Simulation summary

According to WC, 4H-SiC (initial structure: P63mc) (remark: doubtful: it includes the strain energy of another functional's geometry) has a formation energy of -0.3 eV per atom. As measured, it has a formation enthalpy of -66.6 kJ/mol (4H). According to rSCAN, Fe2 In1 Sb1 (No. 187) has a calculated band gap of 0.0 eV. According to r2SCAN+D3(BJ), Ga8Se7S (Pm) has a density of 4.922 g/cm³, a mean distance to the nearest neighbour of 2.425 Å, a lattice constant a of 6.464 Å, a lattice constant b of 3.732 Å, a lattice constant c of 16.12 Å and a β of the conventional cell of 97.61 °. At the MACE-MPA-0 (machine-learned potential) level, B2 In1 P3 (No. 44) shows a volume of 15 Å³ per atom. At the PW91 level, Mo1 O6 Pb1 Sr2 (No. 225) shows a calculated smallest direct gap of 0.568 eV. According to r2SCAN, cubic perovskite LiNbO3 has a volume of 12 Å³ per atom. Measurements on LiNbO3 (R3c) find a volume of 10.55 Å³/atom (diffraction). According to r2SCAN, Cd1 Co3 N1 (No. 221) (magnetic ordering: ferromagnetic) (remark: doubtful: it includes the strain energy of another functional's geometry) has a formation energy of 0.0 eV per atom. At the HSE06 level, Al1 Bi2 Fe1 O6 (No. 148) (-2% (0001) biaxial strain) shows a largest spin moment on one atom of 4.206 μB.